* Au₂Sc₇Te₂ (space group Imm2, orthorhombic): r²SCAN ρλ along the worst axis 254 ×10⁻¹⁶ Ω m²
* B₄EuO₁₂Sc₃ (space group C2/c, monoclinic): r²SCAN Eu 5d PDOS per atom integrated over occupied states 1.0, Eu 5d-band center vs. VBM (occupied states) -3.05 eV, Eu 4f PDOS per atom integrated over occupied states 6.2, Eu 4f-band center vs. VBM (occupied states) -1.14 eV, Sc 3d PDOS per atom integrated over occupied states 1.1, Sc 3d-band center vs. VBM (occupied states) -3.17 eV
* FeLi₄O₆Pt (space group C2, monoclinic): r2SCAN+U DOS(E_F) 0.41 per eV per atom
* K2PdVSe4 (space group Fddd): r2SCAN+rVV10 unscreened Drude plasma frequency ħω_p 1.42 eV, smallest principal Drude plasma energy ħω_p 1.14 eV, lowest plasmon excitation energy 0.72 eV, width of the transparent region above the plasmon frequency 0.00 eV, solar energy absorption of an opaque layer 73 %, light transmittance τ_v of a 10 nm layer 51 %
* As₄SSn₅ (space group I4/mmm, tetragonal): r²SCAN Sn 5s PDOS per atom integrated over occupied states 1.6, DOS-weighted average of E − E_F over occupied Sn 5s states -6.65 eV, Sn 5p PDOS per atom integrated over occupied states 2.0, As 4s PDOS per atom integrated over occupied states 1.7, DOS-weighted average of E − E_F over occupied As 4s states -10.89 eV, As 4p PDOS per atom integrated over occupied states 3.6
* Mg₃PdSr (space group P2₁/m, monoclinic): r²SCAN optical absorption per unit volume of a small spherical particle in water between 400 and 700 nm 30 μm²/μm³, optical absorption per unit volume of a small spherical particle in water between 700 and 1350 nm 3.1 μm²/μm³
* Y5SbS4 (space group Immm): r²SCAN DOS(E_F) 0.43 per eV per atom
* Ce₂MoN₆W (space group P2₁/c, monoclinic): r²SCAN ρλ along the worst axis 20.0 ×10⁻¹⁶ Ω m²
* CaPt₂Sn₂ (space group P4/nmm, tetragonal): r²SCAN energy width ΔE of the hyperbolic window 0.00 eV, mean imaginary part of the interband dielectric function from 800 to 2500 nm 38
* wurtzite ZnS (space group P63mc): r²SCAN electron DOS mass m_de 0.20 mₑ, effective density of states in the conduction band at 300 K 2.3e+18 cm⁻³, energy separation between the two lowest conduction bands 0.74 eV, hole effective mass 1.1 mₑ, m_h* (DOS) 1.7 mₑ, effective DOS N_v (T = 300 K) 5.7e+19 cm⁻³; vs observed: hole mass = 0.49 m_e (in the basal plane, top)
* Ga₂InPd₈ (space group Immm, orthorhombic): r²SCAN ħω_p 4.92 eV, rms band velocity at the Fermi level 6.83 ×10⁵ m/s, figure of merit ρ_0λ 14.7 ×10⁻¹⁶ Ω m², lowest free-carrier plasma energy 4.65 eV, highest plasma frequency ω_p in any direction 5.07 eV, ρλ product along the best axis 13.6 ×10⁻¹⁶ Ω m²
* Ca₂InIr₅Si₂ (space group P4/mbm, tetragonal): r²SCAN average Bader charge of Ca 1.38 e, average Bader charge of Ir -1.24 e, average Bader charge of In 0.66 e, average Bader charge of Si 1.38 e
* BaGeMn (space group P4/nmm, tetragonal): r²SCAN Ba 5p PDOS per atom integrated over occupied states 6.0, DOS-weighted average of E − E_F over occupied Ba 5p states -14.05 eV, Mn 3d PDOS per atom integrated over occupied states 5.5, DOS-weighted average of E − E_F over occupied Mn 3d states -3.38 eV, Ge 4s PDOS per atom integrated over occupied states 1.7, DOS-weighted average of E − E_F over occupied Ge 4s states -8.22 eV
* CsPu(PO4)2 (space group P-3): r2SCAN+U μ_Pu 2.86 μB
* Bi₃Ca₂Pd₄ (space group Cmce, orthorhombic): r²SCAN ρλ along the worst axis 29.0 ×10⁻¹⁶ Ω m²
* LaMgNiSi₂ (space group I-4m2, tetragonal): r²SCAN EFG V_zz (La) 4.27 ×10²¹ V/m², La quadrupolar asymmetry parameter η_Q 0.00, La NQCC (absolute value) 21.3 MHz, position of the highest-frequency peak in the lanthanum NQR spectrum 4.55 MHz, EFG V_zz (Mg) -0.46 ×10²¹ V/m², Mg quadrupolar asymmetry parameter η_Q 0.00
* Rh₃W (space group P6₃/mmc, hexagonal): r²SCAN EFG V_zz (W) -6.58 ×10²¹ V/m², W quadrupolar asymmetry parameter η_Q 0.00, EFG V_zz (Rh) 2.17 ×10²¹ V/m², Rh quadrupolar asymmetry parameter η_Q 0.77
* H₄MnRb (space group C2/m, monoclinic): r²SCAN J_s 0.42 T, spin polarization P at the Fermi energy 100 %
* Ba2SrSb2 (space group P-3m1): HSE computed direct band gap 1.10 eV, bandgap calculated with spin–orbit coupling (SOC) 0.71 eV, computed E_g^dir (with SOC) 1.08 eV
* BaGeP (space group Pmma): r2SCAN+rVV10 CIELAB lightness 62, a* value -1, b* 5, chroma C* 6
* Cs₂F₁₂Ga₃Pb (space group R-3m, rhombohedral): r²SCAN computed band-gap energy 0.00 eV
* Ba₃Cl₂O₅Tm₂ (space group I4/mmm, tetragonal): r²SCAN modulus of rigidity (G) 38.1 GPa, Young's modulus 97.5 GPa, negative ratio of transverse to axial strain 0.28, density 6.34 g/cm³, B 70.6 GPa, universal anisotropy index (5G_V/G_R + K_V/K_R − 6) 0.78
* TmCoSi2 (space group Cmcm): r²SCAN (remark: 4f levels left out) computed band-gap energy 0.00 eV
* Ag₅Al (space group Pmmn, orthorhombic): r²SCAN DOS(E_F) 0.31 per eV per atom
* CrMg₂O₆W (space group P1, triclinic): r2SCAN+U mean local plus induced spin moment per Cr atom 3 μB, mean local plus induced spin moment per W atom 1 μB
* C₁₃H₁₁N₃O₂S (space group P-1, triclinic): r2SCAN+rVV10 electron mass 8° off the [10−1] direction 3.2 mₑ, effective mass of electrons at an angle of 8° to the crystallographic b axis 8.7 mₑ
* In₄IrS (space group Imma, orthorhombic): r²SCAN interband contribution to ε_2 at 3 eV 12, interband contribution to ε_2 at 5 eV 10
* TiVSe2I2 (space group Imm2): r2SCAN+rVV10 electron DOS mass m_de 7.0 mₑ, effective density of states in the conduction band at 300 K 4.7e+20 cm⁻³, energy separation to the next conduction band of the same spin 0.43 eV, opposite-spin CB edge relative to the overall CB minimum 0.34 eV, hole effective mass 6.2 mₑ, m_h* (DOS) 4.9 mₑ
* ordered Ba₀.₅Sr₀.₅In₃ (space group Pmm2, orthorhombic): r²SCAN ρλ along the worst axis 101 ×10⁻¹⁶ Ω m²
* Y4As3Te (space group P63/mmc): r2SCAN+rVV10 optical absorption per unit volume of a small spherical particle in water between 400 and 700 nm 9.5 μm²/μm³, optical absorption per unit volume of a small spherical particle in water between 700 and 1350 nm 9.9 μm²/μm³
* Cu₂ScZr₂ (space group P4/mbm, tetragonal): r²SCAN stiffness matrix element C11 160 GPa, stiffness matrix element C12 90.8 GPa, stiffness matrix element C13 85.8 GPa, stiffness matrix element C33 140 GPa, stiffness matrix element C44 22.3 GPa, stiffness matrix element C66 58.5 GPa
* C₂₀H₁₄F₄I₂N₄O₂ (space group P-1, triclinic): r2SCAN+rVV10 band-gap shift per unit pressure -144 meV/GPa, computed volumetric deformation potential of the energy gap 1.58 eV, computed derivative of the smallest direct gap with respect to ln V 1.47 eV, B 10.9 GPa